| crystal | space group | case | method | remark | result | observed |
|---|---|---|---|---|---|---|
| ordered Mo₀.₅W₀.₅N₂ | P6̄m2, hexagonal | m/n superlattice, m = 1, n = 1 | DFT (PBEsol) | doubtful | static dielectric constant 14 | - |
| intermetallic Fe₂RuRhPt₂ | P4mm, tetragonal | m/n superlattice, m = 1, n = 1 | PBEsol+DMFT | not the ground state | largest screened d-shell local moment in the paramagnetic phase 2.280 μ_B; largest equal-time local magnetic moment of any d shell 2.669 μ_B | - |
| rock-salt GaTe | Fm-3m | - | DFT (PBEsol) | - | heat of formation -0.2 eV/atom | GaTe (C2/m): formation enthalpy = -78.8 kJ/mol (298 K, calorimetry) |
| intermetallic Hf₂Sn | I4/mmm, tetragonal | - | vdW-DF3-opt1 | - | heat of formation -0.3 eV/atom | - |
| ordered Hf₀.₅Ti₀.₅Ir | Pmma, orthorhombic | m/n superlattice, m = 4, n = 4 | DFT (PBEsol) | - | cell volume per atom 16 Å^3/atom | - |
| HfTi₂AlN (hafnium titanium aluminum nitride) | Cmcm, orthorhombic | - | r2SCAN+SOC | - | theoretical Eg 0.0 eV | - |
| SrCu₃Si (strontium copper silicide) | P4/nmm, tetragonal | - | r2SCAN meta-GGA | - | heat of formation -0.2 eV/atom | - |
| Hf₂Pd₂Ni₂ZnGa | P4̄m2, tetragonal | m/n superlattice, m = 1, n = 1 | OFR2 | - | N(E) within ~0.4 eV of EF 0.594 states/eV per atom | - |
| ZrTaNbN | P4mm | 1 + 1 superlattice | LAK | - | N(E) within ~0.4 eV of EF 0.690 states/eV per atom | - |
| δ′-NbN | P6₃/mmc, hexagonal | - | PET-OMat-S (machine-learned potential) | - | cell volume per atom 11 Å^3/atom | volume = 10.55 Å³/atom (diffraction) |
| intermetallic V₂RuPt | Pmmm, orthorhombic | m/n superlattice, m = 4, n = 4 | SCAN+rVV10 | doubtful: it includes the strain energy of another functional's geometry | heat of formation -0.5 eV/atom | - |
| KEuO₂ (potassium europium oxide) | R3̄m, rhombohedral | - | MS-PBEl | - | heat of formation -2.3 eV/atom | - |
| Bi2Se2ICl | P3m1 | 1 + 1 superlattice | PET-OMat-S+D3(BJ) (machine-learned potential) | - | cell volume per atom 32 Å^3/atom | - |
| intermetallic Ba₂HgSn | P4/mmm, tetragonal | - | r2SCAN meta-GGA | - | cell volume per atom 38 Å^3/atom | - |
| Al2SeSCl2 | Pm | - | HSE06+D3 | - | median of the energy distribution of optical transitions 8.893 eV | - |
| SrNiCu2 | R3m | - | PET-OMat-S (machine-learned potential) | - | C44 12.99 GPa; νH 0.308; polycrystalline longitudinal sound velocity 4.032 km s⁻¹; polycrystalline transverse sound velocity 2.125 km s⁻¹; Debye temperature from elastic constants 263.1 K | - |